{"formula": "NbRu2Ni", "sg": "P4/mmm", "xc": "AM05", "remark": "without LO-TO splitting", "maximum zone-center phonon frequency (no LO-TO splitting) [cm-1]": 235}
{"formula": "Mo3Co2Ni", "sg": "P-6m2", "case": "on the lattice of Mo3Ru2Ni", "xc": "HSE06 hybrid DFT", "remark": "doubtful; without LO-TO splitting", "maximum zone-center phonon frequency (no LO-TO splitting) [cm-1]": 276}
{"formula": "CrB-type BTa", "case": "+4.5% [100]/[010] shear strain", "xc": "HSE03", "remark": "without LO-TO splitting", "maximum zone-center phonon frequency (no LO-TO splitting) [cm-1]": 615}
{"formula": "Ag2Au3In", "sg": "P-6m2, #187", "xc": "PET-OMat-S (machine-learned potential)", "remark": "without LO-TO splitting", "maximum zone-center phonon frequency (no LO-TO splitting) [cm-1]": 156}
{"formula": "Co3CuN", "sg": "Pm-3m, #221", "xc": "HSE12", "remark": "without LO-TO splitting", "maximum zone-center phonon frequency (no LO-TO splitting) [cm-1]": 689}
{"formula": "Ag2GaBO4", "sg": "I-4", "xc": "PBEsol+D3", "remark": "without LO-TO splitting", "maximum zone-center phonon frequency (no LO-TO splitting) [cm-1]": 882}
{"formula": "Ag2LaZn3", "sg": "P6/mmm", "xc": "PET-OMat-S (machine-learned potential)", "remark": "without LO-TO splitting", "maximum zone-center phonon frequency (no LO-TO splitting) [cm-1]": 185}
{"formula": "B3PSb2", "sg": "P3m1, #156", "xc": "DFT (PBEsol)", "remark": "without LO-TO splitting", "maximum zone-center phonon frequency (no LO-TO splitting) [cm-1]": 750}
{"formula": "Pb4ZnCuO6", "sg": "C2/m", "case": "on the lattice of Ba4ZnCuO6", "xc": "SevenNet-l3i5 (machine-learned potential)", "remark": "without LO-TO splitting", "maximum zone-center phonon frequency (no LO-TO splitting) [cm-1]": 630}
{"formula": "r-BN", "sg": "R3m, #160", "xc": "r2SCAN+rVV10", "remark": "without LO-TO splitting", "maximum zone-center phonon frequency (no LO-TO splitting) [cm-1]": 1364, "observed": "highest zone-centre phonon 1366 cm⁻¹ (rhombohedral, ABC stacking, powder, Raman spectroscopy)"}
{"formula": "Ti3SnC", "sg": "Pm-3m", "xc": "PET-OMat-S (machine-learned potential)", "remark": "without LO-TO splitting", "maximum zone-center phonon frequency (no LO-TO splitting) [cm-1]": 614}
{"formula": "Cu2S4SiSr", "sg": "I-42m, #121", "case": "biaxial ε∥ = +3.6%, (001) plane", "xc": "HSE06 hybrid DFT", "remark": "without LO-TO splitting", "maximum zone-center phonon frequency (no LO-TO splitting) [cm-1]": 517}